{"formula": "KNiSe2", "sg": "R-3m, #166", "xc": "r2SCAN", "remark": "the magnetic order is undecided", "total magnetic moment per atom [μB/atom]": 0.00}
{"formula": "SrPdSi", "sg": "P213, #198", "xc": "r2SCAN", "r2SCAN resistivity of a square wire of width 8 nm at room temperature [μΩ-cm]": 67.7}
{"formula": "SrZn2Si2", "sg": "I4/mmm, #139", "xc": "r2SCAN", "bulk resistivity at room temperature [μΩ-cm]": 23.8}
{"formula": "Na4In2H", "sg": "Cmmm, #65", "xc": "r²SCAN+rVV10", "second-highest principal plasma energy divided by the highest": 0.85}
{"formula": "NbSeCl3", "sg": "P2/c, #13", "xc": "HSE06", "calculated bandgap [eV]": 1.84}
{"formula": "CsGaO2", "sg": "Cmmm", "xc": "r2SCAN", "ΔEf [eV per atom]": -1.96}
{"formula": "BaSrBi", "sg": "I4/mmm, #139", "xc": "r²SCAN+rVV10", "total magnetic moment per atom [μB/atom]": 0.00}
{"formula": "SrCoSi", "sg": "P4/nmm, #129", "xc": "r2SCAN", "minimum over directions of the r2SCAN phonon-limited resistivity ρ at room temperature [μΩ-cm]": 15.28, "resistivity anisotropy ρ_max/ρ_min (r2SCAN)": 1.31, "phonon-limited resistivity at 77 K from the Ziman formula (r2SCAN) [μΩ-cm]": 2.50, "r2SCAN relative temperature coefficient of the electron-phonon resistivity, d(ln ρ)/dT, at room temperature [% per K]": 0.38, "r2SCAN Drude scattering time τ at room temperature [fs]": 25.0, "intraband plasma energy at the r2SCAN level [eV]": 3.29}
{"formula": "RbAg2PS4", "sg": "I-42m, #121", "xc": "r²SCAN+rVV10", "atomic volume [A^3/atom]": 22.8}
{"formula": "SiO2 (silicon dioxide)", "sg": "I-42d, #122", "xc": "r²SCAN+rVV10", "calculated smallest direct gap [eV]": 6.57, "lab value": "SiO2 (P42/mnm): optical gap 8.75 eV (single crystal, 290 K, optical absorption threshold)"}
{"formula": "CaInGa", "sg": "P63mc", "xc": "r2SCAN", "atomic volume [A^3/atom]": 24.0}
{"formula": "rhombohedral lanthanum aluminum oxide", "sg": "R-3c, #167", "xc": "r2SCAN", "static dielectric constant": 26.9, "lab value": "static permittivity 23.4 (single crystal, microwave)"}
{"formula": "cubic rubidium magnesium hydride", "xc": "G₀W₀@r²SCAN, before the exciton", "calculated G0W0 band gap without excitonic effects [eV]": 4.80}
{"formula": "BaMgBiSb", "sg": "P4/nmm, #129", "xc": "r²SCAN+rVV10", "crystal density [g/cm^3]": 6.16, "signed distance to the hull of all other phases (positive above) [meV atom⁻¹]": 1, "cohesion energy [eV per atom]": 3.25, "DOS at EF [per eV per atom]": 0.16}
{"formula": "MgCrO4 (magnesium chromate)", "sg": "Cmcm, #63", "case": "temperature: 300", "xc": "Boltzmann equation in PET-MAD, on a structure that the potential relaxed and DFT didn't", "average phonon thermal conductivity at room temperature from Boltzmann transport with an ML potential [W/m·K]": 8.20, "largest principal value of the lattice thermal conductivity tensor at room temperature (machine learning interatomic potential, phonon BTE) [W/m·K]": 11.42, "lattice contribution to the thermal conductivity at room temperature, minimized over direction (Boltzmann equation, ML interatomic potential) [W/m·K]": 6.11, "anisotropy factor κ_lat(max)/κ_lat(min) at room temperature from the BTE with MLIP force constants": 1.87, "orientation-averaged phonon thermal conductivity at room temperature excluding phonon-isotope scattering (BTE with MLIP force constants) [W/m·K]": 8.28, "mean relative phonon linewidth at room temperature (BTE, machine-learning potential) [%]": 1.7}
{"formula": "orthorhombic silicon disulfide", "xc": "r²SCAN+rVV10", "calculated smallest direct gap [eV]": 3.43}